Computed values

intermetallic RuSn (Pm-3m) by r2SCAN → calculated band gap 0.0 eV
LiCaNi2As2 (lithium calcium nickel arsenide) (P-3m1) by r2SCAN → density 5.52 g/cm³, energy above competing phases 18 meV/atom, cohesive energy 3.88 eV/atom, states at Fermi level 0.55 per eV per atom
NaSi2N3 (Cmc21) by r2SCAN → depth of the self-trapped electron's level 2.42 eV, electron self-trapping energy 0.26 eV, self-trapping energy of an electron on a metal or metalloid 0.00 eV
MgTiN2 (magnesium titanium nitride) (Pnma), elements: metals by r2SCAN → energy of the cheapest swap of two unlike atoms 0.42 eV
CaCd7O8 (calcium cadmium oxide) (P-6m2) by r2SCAN → net magnetic moment 0.0 μB per atom
pyrochlore Gd2Ti2O7 by HSE06 → net magnetic moment 0.0 μB per atom
Pd4ZnSi (palladium zinc silicide) (Pmc2_1) by r2SCAN → bulk modulus 162 GPa
TmBiO3 (R3c) by HSE06 (remark: 4f levels left out) → calculated least direct gap 4.65 eV, calculated band gap with spin-orbit coupling 4.16 eV
ikunolite (Bi4S3) (R-3m) by r²SCAN+D4 → volume 29 Å³ per atom [expt.: volume 27.83 Å³/atom (diffraction)]
FeNiSb4 (P21/c) by r2SCAN → density 7.97 g/cm³, energy above competing phases 52 meV/atom, cohesive energy 3.30 eV/atom, states at Fermi level 0.24 per eV per atom [expt.: Fe0.5Ni0.5Sb2 (alloy, loellingite, Pnnm): density 8.12 g/cm³]
Sm2Co2Cl (samarium cobalt chloride) (R-3m) by r2SCAN (remark: 4f moments left out; the magnetic order is undecided) → largest atomic moment 1.63 μB, magnetisation 0.00 T, size of the spin polarisation at Fermi level 0.00 %, lead of parallel spins over the best other order -3 meV per magnetic atom
Cs2Ga3(As3O10)(AsO4)2 (C2/c), no spin by r²SCAN+rVV10 → density 4.48 g/cm³, cohesive energy 4.48 eV/atom [expt.: Cs2Ga3(As3O10)(AsO4)2 (monoclinic): density 4.384 g/cm³ (single crystal, calculated from X-ray cell)]
Li3LaP2 (lithium lanthanum phosphide) (P-3m1), gap: G0W0, wavelength: 589, thickness: 500 by an independent-particle absorption spectrum (r²SCAN, shifted to G0W0's gap) → calculated height of the onset of absorption above the band gap 0.51 eV, refractive index at 589 nm 3.64, birefringence at 589 nm 0.126
intermetallic HfMoAl (Cmcm) by r2SCAN → shear modulus 67 GPa, Young's modulus 176 GPa
Sb2TeSe2 (R3m) by HSE06 → calculated band gap 0.7 eV
Al(SO4)F (P-1) by r²SCAN+rVV10 → volume 11 Å³ per atom